DFT results

Formula; Symmetry; System; Method; Remark; Result; measured
orthorhombic perovskite YScO3; -; Ti substitutional on Sc (Ti_Sc), 1 in 8; DFT-PBEsol; -; "calculated widest gap near the Fermi level 3.506 eV; calculated gap between filled and empty levels 0.120 eV"; YScO3 (amorphous): band gap 6.0 eV (film)
Ga4NP2Sb; P3m1; -; r2SCAN+D3(BJ)-ATM; -; density of states within about 0.2 eV of the Fermi level 0.092 states/eV per atom; -
BaSeAs2O8; C2/m; -; DFT-r2SCAN; doubtful; hole mass (harmonic mean over directions) 1.898 m_e; -
Ca2SnO4; Pbam; Pb substitutional on Sn (Pb_Sn), 1 in 4; DFT-HSE06; -; substitution energy 2.72 eV; -
RuBiAs(010); P2_1/c; 12.9 Å film; r2SCAN+SOC; doubtful: it includes the strain energy of another functional's geometry; surface energy 0.89 J/m2; -
NaRuBi2O6(001); P2_1/c; 8.0 Å film; HISS; "not the ground state; doubtful: this k-mesh is coarse for a metal"; electron affinity 3.21 eV; -
Hf2Ge(101); I4/mcm; 10.2 Å film; MS-B86bl; -; calculated band gap 0.00 eV; bulk Hf2Ge (I4/mcm): band gap 0 eV (metallic, no gap)
CrSeBr; P3m1; sheet, 2 layers; r2SCAN+rVV10; doubtful; ionization energy 5.26 eV; -
ZrCuAl2; P4/mmm; Zn substitutional on Al (Zn_Al), 1 in 16; DFT-PBEsol; -; density of states within about 0.4 eV of the Fermi level 0.433 states/eV per atom; -
La2ZrTiSi2; P-4m2; -; DFT-PBEsol; -; volume 22.8 Å³/atom; -
HfB12; Fm-3m; C substituting for B, 2.08% C; DFT-r2SCAN; -; density of states within about 0.4 eV of the Fermi level 0.091 states/eV per atom; -
Pd6AuZn2; Fmmm; -; vdW-DF3-opt1; doubtful: it includes the strain energy of another functional's geometry; formation energy -0.30 eV/atom; -